First-principles data

Experiment gives Re (P63/mmc) a density of 21 g/cm³ (hcp, 293 K) and a = 2.76, c = 4.458 Å (293 K). According to GGA-PBEsol, hcp Re has a density of 21.24 g/cm³, a mean distance to the nearest neighbour of 2.733 Å, a lattice constant a of 2.749 Å, a lattice constant c of 4.450 Å and a mean distance from the Re site to its 12 nearest neighbours of 2.741 Å. According to r²SCAN, LaI₂ in Fm-3m has a density of states within about 0.2 eV of the Fermi level of 1.938 states/eV per atom, a mean Fermi velocity of 1.342 10⁵ m/s, a Drude plasma energy (mean over directions) of 2.075 eV and a resistivity times mean free path, ρλ (mean over directions) of 14.85 10⁻¹⁶ Ω m². According to GGA-PBE, Ti₂RuAl₅ in P4/mmm has a computed band gap of 0.00 eV. At the Stillinger-Weber (force field) level, GaN (+1.5% biaxial strain parallel to (0001), zero out-of-plane strain) shows an energy relative to the unstrained cell of 7.839 meV/atom and a mean in-plane stress, positive in tension of 7.120 GPa. According to GGA-PBEsol, MgGeN₂ in P3m1 (+0.75% biaxial strain parallel to (0001)) has an elastic Debye temperature of 584.1 K. According to GGA-PBE, NbWCo₆ in P-6m2 has a density of states within about 0.2 eV of the Fermi level of 1.026 states/eV per atom. According to GGA-PBEsol, LiLuO2 in I41/amd has a volume of 11.7 Å³/atom. According to PET-OMat-S (machine-learned potential), PdRuGe in F-43m has a volume of 16.3 Å³/atom. According to GGA-PBE, L12 ScAl₃ has a volume of 17.3 Å³/atom. According to GGA-PBEsol, GaAlP₂ in P3m1 has a bulk modulus of 86 GPa. According to PET-OMAD-S (machine-learned potential), L12 Pt₃Sn (under 9 GPa) has a longitudinal speed of sound in a polycrystal of 4.321 km/s, a transverse speed of sound in a polycrystal of 2.010 km/s and an elastic Debye temperature of 271.0 K. According to LDA, VCl₂ in Fm-3m has a density of states within about 0.2 eV of the Fermi level of 0.717 states/eV per atom, a mean Fermi velocity of 2.074 10⁵ m/s, a spin polarisation near the Fermi level of 99.92 % and a largest spin moment on one atom of 2.466 μB. According to r²SCAN, delta-TiH₂ (+1% biaxial strain parallel to (001)) has a resistivity times mean free path, ρλ (in the basal plane) of 13.44 10⁻¹⁶ Ω m², a resistivity times mean free path, ρλ (along c) of 13.40 10⁻¹⁶ Ω m², an energy relative to the unstrained cell of -1.721 meV/atom and a mean in-plane stress, positive in tension of -2.095 GPa. According to PET-OMat-S (machine-learned potential), RuO2 in P42/mnm (+1% uniaxial strain along [110], other dimensions held) has an energy relative to the unstrained cell of 1.478 meV/atom and a uniaxial stress, positive in tension of 4.460 GPa. Experimentally, Mg2La (Fd-3m) has a = 8.787 Å (Cu2Mg type) and a density of 3.677 g/cm³. According to GGA-PBEsol, Mg₂La in Fd-3m has a lattice constant a of 8.679 Å, a density of 3.811 g/cm³ and a mean distance to the nearest neighbour of 3.245 Å. At the GW (G₀W₀@PBEsol) level, Al₂PSb in P-4m2 (uniaxial strain ε = -0.75% along [001]) shows a computed band gap of 1.17 eV. At the GGA-PBEsol level, CsCl-type LaCd in Pm-3m (under 1 GPa) shows a density of states within about 0.2 eV of the Fermi level of 1.256 states/eV per atom, a mean Fermi velocity of 3.401 10⁵ m/s, a shear modulus (Hill average) of 18.64 GPa, a Young's modulus (Hill average) of 50.23 GPa, an elastic constant C11 of 62.67 GPa and an elastic constant C12 of 50.87 GPa. When ZrN (Fm-3m) is measured, the plasma energy is 8.07 eV (film, 295 K, Drude-Lorentz fit to published optical spectra). At the GGA-PBE level, rock-salt ZrN in Fm-3m shows a density of states within about 0.2 eV of the Fermi level of 0.337 states/eV per atom, a mean Fermi velocity of 10.10 10⁵ m/s, a Drude plasma energy (mean over directions) of 8.715 eV and a resistivity times mean free path, ρλ (mean over directions) of 6.683 10⁻¹⁶ Ω m². At the GGA-PBE level, B2 ZrRu (-3% biaxial strain parallel to (001)) shows a density of states within about 0.2 eV of the Fermi level of 0.355 states/eV per atom, a Drude plasma energy (mean over directions) of 5.135 eV, a Drude plasma energy (in the basal plane) of 5.197 eV, a Drude plasma energy (along c) of 5.008 eV, a resistivity times mean free path, ρλ (mean over directions) of 13.62 10⁻¹⁶ Ω m² and a resistivity times mean free path, ρλ (in the basal plane) of 14.41 10⁻¹⁶ Ω m². Measurements on NaSn (I41/acd) find a volume of 29.85 Å³/atom (295 K, diffraction). According to r²SCAN, NaSn in P4/mmm has a volume of 25.4 Å³/atom. According to PET-OMat-S (machine-learned potential), CaSnN₂ in R-3m has a formation energy of 0.04 eV/atom. At the LDA level, AlPO₄ in I-4 (under 4 GPa) (remark: doubtful: it relaxed to a cell whose proportions differ from the given one's by over 8%) shows a computed smallest direct gap of 6.489 eV. According to GGA-PBEsol, GaAl₃N₄ in I-42m (remark: doubtful) has an electron effective mass of 0.38 m_e. According to GGA-PBEsol, BeZnSe₂ in R3m (+1% biaxial strain parallel to (0001)) has a computed band gap of 2.22 eV.